DFT results

| Compound | Space group | experimental value | Theory | Calculated smallest direct band-gap energy Eg,dir [eV] |
|---|---|---|---|---|
| Be3Po4Zn | R3m | - | HSE06 hybrid DFT | 1.64 |
| O3-type sodium chromium disulfide | - | - | HSE06 hybrid DFT | 2.83 |
| chalcopyrite CuGaS2 | I-42d | band gap 2.53 eV (with an exciton binding energy of 29 meV added, extrapolated to 0 K, by photoluminescence, on a single crystal) | HSE06 hybrid DFT | 2.20 |
| F2O6P2Ti | P-3m1 | - | HSE06 hybrid DFT | 4.03 |
| PbCdOCl2 | P21/c | - | HSE06 hybrid DFT | 4.36 |
| AlLaN2 | P4/nmm | - | HSE06 hybrid DFT | 1.43 |
| double perovskite MgO6Sr2U | - | - | HSE06 hybrid DFT | 4.04 |
| Cs4HgTe2 | P3m1 | - | HSE06 hybrid DFT | 2.52 |
| CuH6LiSr2 | Fm-3m | - | HSE06 hybrid DFT | 1.29 |
| HgILuSe | Cmcm | - | HSE06 hybrid DFT | 1.54 |
| Na3VS4 | P-421c | - | HSE06 hybrid DFT | 1.99 |
| zircon-type scandium arsenate | - | - | HSE06 hybrid DFT | 6.05 |